DFT results

| Formula | Space group | Case | Functional | Remark | Result | experiment |
|---|---|---|---|---|---|---|
| GaP | F-43m | on the lattice of InP | PBEsol | - | shear modulus (Hill average) 37.06 GPa; Young's modulus (Hill average) 75.15 GPa; elastic constant C11 68.14 GPa; elastic constant C12 4.59 GPa; elastic constant C44 41.06 GPa; Poisson's ratio (Hill average) 0.014 | unstrained GaP (zincblende, F-43m): shear modulus = 58 GPa (isotropic polycrystal average), Young's modulus = 142.9 GPa (isotropic polycrystal average), Poisson's ratio = 0.307 |
| hexagonal CoCu | P6̄m2 | - | EAM (force field) | - | volume 11.5 Å³ per atom | - |
| rhombohedral Mg₄PdO₆ | R3̄c | - | r²SCAN | - | formation energy -2.11 eV per atom | - |
| orthorhombic Na₃HfF₈ | Cmcm | - | SevenNet-l3i5+D3(BJ) (machine-learned potential) | without LO-TO splitting | highest zone-center phonon 597 cm⁻¹ | - |
| orthorhombic Li₂BiSbS₄ | Pmma | - | r²SCAN | - | formation energy -0.76 eV per atom | - |
| trigonal Nb₃VSe₈ | P3m1 | - | HSEsol | - | calculated band gap 0.00 eV | - |
| Sn2ZrTiO6 | P4/mmm | at 12 GPa | HSE06 | - | calculated band gap 2.08 eV | - |
| PtS₂ | - | two-dimensional (2D) nanosheet | SCAN | - | ionization energy 6.65 eV | - |
| cubic ScN | - | - | PBE | - | density 4.280 g/cm³; mean distance to the nearest neighbour 2.253 Å; lattice constant a 4.506 Å; mean distance from the N site to its 6 nearest neighbours 2.253 Å | density = 4.2 g/cm³, a = 4.496 Å (face-centred cubic) |
| hexagonal ordered Ta₀.₅Nb₀.₅Co₃ | P6̄m2 | -1.2% biaxial strain in the (0001) plane | PBEsol | - | volume 11.4 Å³ per atom | - |
| tetragonal BaNi₂PbSi | I4mm | - | MACE-MPA-0 (machine-learned potential) | - | formation energy -0.30 eV per atom | - |
| 4H-SiC | - | - | PET-OMAD-S (machine-learned potential) | - | volume 10.4 Å³ per atom | SiC (R3m): volume = 10.36 Å³/atom (diffraction) |
| TaNbCN | Pmm2 | -2% uniaxial strain along [010] | PBE | - | density of states within about 0.2 eV of the Fermi level 0.512 states/eV per atom; energy relative to the unstrained cell 11.30 meV/atom; uniaxial stress, positive in tension -16.05 GPa | - |
| tetragonal WHg₃ | I4/mmm | - | PBE | - | density of states within about 0.2 eV of the Fermi level 0.810 states/eV per atom; mean Fermi velocity 3.048 10⁵ m/s | - |
| ottemannite Sn2S3 | Pnma | - | rVV10 | - | volume 24.5 Å³ per atom | volume = 23.34 Å³/atom (diffraction) |
| trigonal MnZnOS | P3m1 | -1.5% uniaxial strain along [0001] | PBE | without LO-TO splitting | highest zone-center phonon 436 cm⁻¹ | - |